First-principles data

orthorhombic Zr₃YN₄ (Cmmm), neutral interstitial H atom, periodic cell with 32 atoms by DFT-r2SCAN -> N(E) within ~0.4 eV of E_F 0.274 states/eV per atom
monoclinic Mo₂Zn₃O₉ (P2₁/m), In replacing Mo (site 2 of 2), 1 out of 4 by DFT-PBEsol -> total spin magnetic moment of the cell 3 Bohr magnetons, maximum local spin moment 0.607 Bohr magnetons
trigonal BiSb₅Se₂Te₇ (P3m1), neutral Te antisite on the Sb site (site 4 of 5), 45-atom supercell, referenced to the pure elements by r²SCAN+D3(BJ)-ATM (remark: doubtful: it includes the strain energy of another functional's geometry) -> E_form 1.2 eV
Y6AsSb5 (C2/m), (010) surface, 19.3 Å film by HISS -> N(E) within ~0.2 eV of E_F 0.127 states/eV per atom
Ba4Ag2O (P21/m), (010) surface, 11.7 Å film by DFT-r2SCAN -> N(E) within ~0.2 eV of E_F 0.709 states/eV per atom
monoclinic GaAl₂WHf₂ (C2/m) by DFT-r2SCAN -> bulk elastic modulus 156 GPa
tetragonal Zr₃Se₂ (I4/mmm), (100) slab, slab thickness = 5.5 Å by DFT-PBEsol -> γ_surf 1.6 J/m²
Sc2NiGa (P4/mmm), (110) surface, 6.8 Å film by DFT-r2SCAN -> work function φ 3.8 eV
D024 TiPt3 (P63/mmc), Bi substituting for Ti (site 2 of 2), 1 in 12 by r²SCAN+SOC -> substitutional energy 4.3 eV
tetragonal Ir₂FeW (P4/mmm), neutral W vacancy defect, 32-atom supercell, referenced to the pure elements by PET-OMat-S (machine-learned potential) -> E_form 2.1 eV
tetragonal Cu₂RhTa (I4̄m2), neutral Rh antisite on the Ta site, 36-atom supercell, referenced to the pure elements by PET-MAD-S 1.6 (machine-learned potential) -> E_form 0.0 eV
tetragonal Al₅Cu₂Ni₂Ru (P4/mmm), (110) slab, slab thickness = 8.4 Å by MS-PBEl (remark: doubtful: it includes the strain energy of another functional's geometry) -> γ_surf 1.7 J/m²
rhombohedral Mn₂La₃Sb₃O₁₄ (R3̄m) by DFT-r2SCAN -> lattice parameter a 7.559 Å, lattice constant c 17.79 Å, calculated density 6.317 g/cm3, average nearest-neighbor distance 2.045 Å, average distance d_avg from Mn to the 2 nearest atoms 2.092 Å; vs expt.: a = 7.539, c = 17.789 Å (295 K, X-ray powder diffraction)
monoclinic Ga₂Al₂TeSeS₂ (Cm) by rev-vdW-DF2 -> hole conductivity effective mass (directional harmonic mean) 0.422 m₀, optical transition energy (median) 4.648 eV, formation energy referenced to the Cm phases of Ga₄TeSeS₂ and Al₄TeSeS₂ -13.15 meV per atom
orthorhombic Al₃AgSc₄ (Pmmm), neutral Sc vacancy defect (next to 2 Ag and 6 Al), 32-atom supercell, referenced to the pure elements by mBEEF (remark: doubtful: it includes the strain energy of another functional's geometry) -> E_form 1.2 eV
rhombohedral NbLa₂MgO₆ (R3̄), (112̄0) slab, slab thickness = 5.7 Å by DFT-r2SCAN -> calculated band gap 0.2 eV
AgMgSr₆, slab cut parallel to the (100) plane, ~9 Å slab cut parallel to {110} of the tetragonal parent structure, with Zn occupying the outermost Mg sites by DFT-HSE06 -> work function φ 2.6 eV
Ca4Bi2Sb (I-42d), neutral Bi vacancy, 28-atom cell by DFT-r2SCAN -> mean outward displacement of first-shell atoms from the defect site 0.208 Å, maximum host-atom displacement 0.280 Å
trigonal Ga₂Zn₄Ca₃Sr₃ (P3m1) by DFT-r2SCAN -> V/N 27 Å³/atom
tetragonal strontium titanium oxide, Rh replacing Sr, 1 out of 8 by N12 (remark: doubtful: it includes the strain energy of another functional's geometry) -> substitutional energy 9.0 eV
tetragonal CuNi₁₄Cr (P4/mmm) by r²SCAN-L -> N(E) within ~0.4 eV of E_F 1.355 states/eV per atom, spin polarisation near the Fermi level -40.43 %, maximum local spin moment 2.210 Bohr magnetons
Rb3KCu2P2 (Pm), neutral Rb vacancy (site 2 of 3), 32-atom cell by PBEsol0 -> calculated largest gap near E_F 1.430 eV, maximum local spin moment 0.103 Bohr magnetons
CdZnTe2 (P3m1) by DFT-PBEsol -> lattice parameter a 4.421 Å, lattice constant c 7.325 Å, calculated density 5.798 g/cm3, average nearest-neighbor distance 2.679 Å, average distance d_avg from Cd to the 4 nearest atoms 2.780 Å
tetragonal CrNa₂KO₄ (I4̄2m) by PET-OMat-S (machine-learned potential) -> elastic stiffness c44 25.53 GPa, VRH Poisson's ratio 0.300, polycrystalline P-wave velocity 4.921 km s⁻¹, shear sound speed (polycrystalline) 2.632 km s⁻¹, Debye temperature from elastic wave velocities 349.8 K